DFT results

At the r²SCAN level, Cs2O8IBr (space group I-4m2) (+1% biaxial strain in the (001) plane) shows a (001) out-of-plane strain of -0.692 %.
At the PET-OMAD-S (machine-learned potential) level, AlBN2 (space group Pmn2_1, orthorhombic) shows a Voigt–Reuss–Hill shear modulus of 175.5 GPa, an isotropic Young's modulus in the Voigt–Reuss–Hill (VRH) scheme of 428.4 GPa, a Poisson's ratio (Voigt–Reuss–Hill average) of 0.221, a Vickers hardness HV from an empirical formula of 26.50 GPa, a longitudinal sound velocity vl (polycrystalline) of 11.98 km/s and a S-wave velocity of the polycrystalline material of 7.171 km/s.
According to r²SCAN, TaNi5 (space group F-43m) (-1.2% uniaxial strain along [111]) has a theoretical band gap of 0.00 eV.
At the HSE level, InB3P2As2 (space group Cm, monoclinic) (remark: doubtful) shows a theoretical minimum vertical band gap of 1.115 eV.
According to r2SCAN+D3(BJ), Sc3In3AlGaN8 (space group P2/m, monoclinic) (remark: doubtful) has a harmonic mean of the directional hole effective masses of 0.532 mₑ.
According to HSE, PdNi8 (space group I4/mmm) (remark: doubtful: the cell isn't fully relaxed) has a theoretical band gap of 0.00 eV.
According to optB88-vdW, SrCa2TeSe2 (space group Cm) has a harmonic mean of the directional hole effective masses of 0.393 mₑ.
At the LDA level, IrAg7 (space group Fm-3m, cubic) (+3% biaxial strain in the (001) plane) (remark: without LO-TO splitting) shows an ω_max(Γ) of 221 cm-1.
At the HSE level, Na2LiTaS4 (space group P-42m, tetragonal) (-1% uniaxial strain along [100]) shows a lowest zone-center optical phonon frequency (negative if imaginary) of 45.42 cm-1.
According to HSE, CsSnF2Br (space group Cm, monoclinic) has a theoretical minimum vertical band gap of 3.803 eV.
At the PET-OMat-S (machine-learned potential) level, MgCd3Se2Te2 (space group Cmm2, orthorhombic) shows a Voigt–Reuss–Hill shear modulus of 14.08 GPa, an isotropic Young's modulus in the Voigt–Reuss–Hill (VRH) scheme of 37.70 GPa, a Poisson's ratio (Voigt–Reuss–Hill average) of 0.339, a longitudinal sound velocity vl (polycrystalline) of 3.409 km/s, a S-wave velocity of the polycrystalline material of 1.684 km/s and a θD^el of 176.6 K.
According to PET-OMAD-S (machine-learned potential), Ta2TiVSi4 (space group Pmm2, orthorhombic) has a formation energy of -0.42 eV/atom.
At the r²SCAN level, Ni7Cu (space group Fm-3m, cubic) (on the lattice of Pd7Cu) shows a mean NN distance of 2.740 Å and a Ni-site bond length averaged over the 12 nearest neighbours of 2.740 Å.
At the AM05 level, Cd5HgZn2S8 (space group P3m1, trigonal) shows a conduction-band effective mass of 0.12 mₑ.
At the GGA-PBEsol level, CaNiRuSi2 (space group I-4m2, tetragonal) shows a lowest zone-center optical phonon frequency (negative if imaginary) of 194.2 cm-1.
In experiments on KTaO3 (Pm-3m), the electronic permittivity is 4.592 and the refractive index is 2.2256 (single crystal, at 633 nm, refractive index at 1539 nm). At the GGA-PBEsol level, potassium tantalate (KTaO3) (space group R-3, rhombohedral) shows a one-third of the trace of the high-frequency dielectric tensor of 3.586, a static refractive index n(0) averaged over directions of 1.894 and a signed birefringence (nε − nω) of -0.275.
According to GGA-PBEsol, AuSn2In (space group P4/mmm, tetragonal) has a mean atomic volume of 23.2 A^3/atom.
At the GGA-PBEsol level, HfZrCSe (space group R3m, rhombohedral) shows a crystallographic density Dx of 9.547 g cm⁻³, a mean NN distance of 2.405 Å, a length of lattice vector a of 3.402 Å, a c-axis lattice parameter of 18.78 Å and a Se-site bond length averaged over the 6 nearest neighbours of 2.745 Å.
At the r²SCAN level, NiCu (space group P-6m2, hexagonal) shows a phonon resistivity ρph perpendicular to c at room temperature of 4.058 μΩ-cm, a phonon-limited resistivity along the c axis at room temperature of 4.587 μΩ-cm, an EPC constant λ of 0.139 and a 300 K electron mean free path of 18.04 nm.
According to HSE06+D3(BJ), ordered PtS1.5Te0.5 (space group P3m1, trigonal) (remark: doubtful: it relaxed to a cell whose proportions differ from the given one's by over 8%) has a bulk elastic modulus of 71 GPa.
According to HSE, Pb2SnGeP4 (space group I-4) (on the lattice of Cd2SnGeP4) has a density of states N(E) averaged over approximately EF ± 0.2 eV of 0.201 states/eV per atom.
According to MACE-MPA-0+D3(BJ) (machine-learned potential), GeBiSe3 (space group P-31m) has a formation energy of -0.36 eV/atom.
At the RS-DDH level, MgAcSnBr (space group R-3m, rhombohedral) shows a theoretical band gap of 1.14 eV.
At the DD-RSH-CAM level, Zn2SnSe4 (space group I-4) shows a theoretical band gap of 2.05 eV.